PBEsol gives PbCaSn2O6 (space group P4/mmm, tetragonal) a volume per atom of 13.2 Å^3/atom.

PBE predicts that Zr2Ag (space group Fmmm, orthorhombic) has a volume per atom of 21.4 Å^3/atom. In the lab, Zr2Ag (I4/mmm) shows a volume of 21.08 Å³/atom (diffraction).

WC predicts that In2PSb (space group P3m1) has a volume per atom of 30.3 Å^3/atom.

PBE gives PtGe2 (space group Pnnm) (-0.5% biaxial strain in the (100) plane) a volume per atom of 18.1 Å^3/atom. When unstrained PtGe2 (Pnnm) is measured, the volume is 17.39 Å³/atom (diffraction).

LDA gives SrCd2Sb2 (space group P-3m1, trigonal) a volume per atom of 28.2 Å^3/atom. Experimentally, SrCd2Sb2 (P-3m1) has a volume of 30.04 Å³/atom (diffraction).

CHGNet 0.3.0 (machine-learned potential) gives L12 Pt3Zn (space group Pm-3m, cubic) a volume per atom of 15.2 Å^3/atom. In the lab, it shows a volume of 14.75 Å³/atom (diffraction).

SevenNet-l3i5 (machine-learned potential) predicts that MgScAlO4 (space group R3m, rhombohedral) (+1.6% [11-20] uniaxial strain) has a volume per atom of 11.1 Å^3/atom.

PET-OMAD-S+D3(BJ) (machine-learned potential) gives BaZrO3 (space group P4mm, tetragonal) (under 8 GPa) a volume per atom of 13.7 Å^3/atom. Experiment gives BaZrO3 (Pm-3m) at ambient pressure a volume of 14.73 Å³/atom (diffraction).

PBE predicts that MgHgSeTe (space group Pmm2, orthorhombic) has a volume per atom of 32.1 Å^3/atom.

PBEsol gives MoCSi (space group I4mm, tetragonal) (+3% (001) biaxial strain) a volume per atom of 12.0 Å^3/atom.

PBEsol gives Ge5Si3 (space group P3m1, trigonal) a volume per atom of 21.6 Å^3/atom.

revPBE+D3(BJ) predicts that GaAlN2 (space group P3m1, trigonal) (+2% [0001] uniaxial strain) has a volume per atom of 11.0 Å^3/atom.

CHGNet 0.3.0 (machine-learned potential) predicts that Co6Cu (space group R-3m) has a volume per atom of 11.0 Å^3/atom.

LDA predicts that WMoSe4 (space group P-6m2) has a volume per atom of 19.4 Å^3/atom.

PBE gives Ti3Ta3Al2C4 (space group P-3m1, trigonal) (-1.6% (11-20) biaxial strain) a volume per atom of 12.8 Å^3/atom.

PET-MAD-S 1.6 (machine-learned potential) gives BaSrF2Cl2 (space group Imma, orthorhombic) (+0.5% [010] uniaxial strain) a volume per atom of 21.8 Å^3/atom.

PBE predicts that In2GaAsSb2 (space group P3m1, trigonal) (-1% [1-100] uniaxial strain) has a volume per atom of 31.9 Å^3/atom.

PBEsol gives AlTa (space group P3m1, trigonal) a volume per atom of 17.1 Å^3/atom.

rigid-ion Morse (force field) predicts that Ruddlesden-Popper Ba2ZrO4 (space group I4/mmm, tetragonal) has a volume per atom of 17.0 Å^3/atom. In the lab, it shows a volume of 17.16 Å³/atom (diffraction).

r2SCAN gives Hf5NbC6 (space group C2/m, monoclinic) (-2% (001) biaxial strain) a volume per atom of 11.8 Å^3/atom.

PET-OMat-S (machine-learned potential) predicts that alpha-cristobalite-like CO2 (space group P4_12_12, tetragonal) (under 4 GPa) has a volume per atom of 7.6 Å^3/atom. When CO2 (Pa-3) at ambient pressure is measured, the volume is 14.82 Å³/atom (150 K, diffraction).

PBEsol predicts that WGeSi (space group P4mm, tetragonal) has a volume per atom of 14.1 Å^3/atom.

PBE+D3(BJ) gives LaVSe4 (space group P-6m2, hexagonal) a volume per atom of 24.6 Å^3/atom.

PBEsol predicts that NaLaSn2O6 (space group I-42m, tetragonal) has a volume per atom of 12.9 Å^3/atom.